DFT results

Sc$_{4}$ZrO in C2/m by r2SCAN+rVV10 => cell volume per atom 20 Å³/atom
In$_{2}$TiO$_{5}$ in Pnma by HSE => cell volume per atom 12 Å³/atom
fluorite-type AuGa$_{2}$ by r²SCAN => cell volume per atom 19 Å³/atom; vs expt.: volume = 18.57 Å³/atom (diffraction)
CsYHgSe$_{3}$ in Cmcm by r2SCAN+rVV10 => cell volume per atom 31 Å³/atom; vs expt.: volume = 30.65 Å³/atom (153 K, diffraction)
La$_{6}$In$_{2}$O in Fm-3m by r²SCAN => cell volume per atom 30 Å³/atom
ordered ZrGe$_{0.125}$Si$_{0.875}$O$_{4}$ in I-4 by PBE0 => cell volume per atom 10 Å³/atom
LuRuB$_{2}$ in Pnma by r²SCAN => cell volume per atom 12 Å³/atom; vs expt.: volume = 11.93 Å³/atom (diffraction)
SrYPd$_{2}$ in P2$_{1}$/m by r2SCAN+rVV10 => cell volume per atom 24 Å³/atom
Ba$_{4}$BiAu$_{7}$F$_{32}$ in P1 by r²SCAN => cell volume per atom 17 Å³/atom
W$_{3}$NiB$_{3}$ in Cmcm by r²SCAN => cell volume per atom 10 Å³/atom
ordered Hf$_{0.75}$Ti$_{0.25}$C in P4/mmm by r²SCAN => cell volume per atom 12 Å³/atom
ordered Ag$_{2}$CdSiSe$_{0.25}$S$_{3.75}$ in Cm by r2SCANh => cell volume per atom 22 Å³/atom
Sc$_{4}$GaTe$_{3}$ in P2/c by r2SCAN+rVV10 => cell volume per atom 24 Å³/atom
Sc$_{2}$NiSi$_{3}$ in Fmmm by r²SCAN => cell volume per atom 16 Å³/atom
Li$_{2}$Mg$_{3}$Si$_{2}$ in P2/m by r²SCAN => cell volume per atom 18 Å³/atom
monazite HoPO$_{4}$ by HSE => cell volume per atom 11 Å³/atom; vs expt.: HoPO4 (I41/amd): volume = 11.86 Å³/atom (diffraction)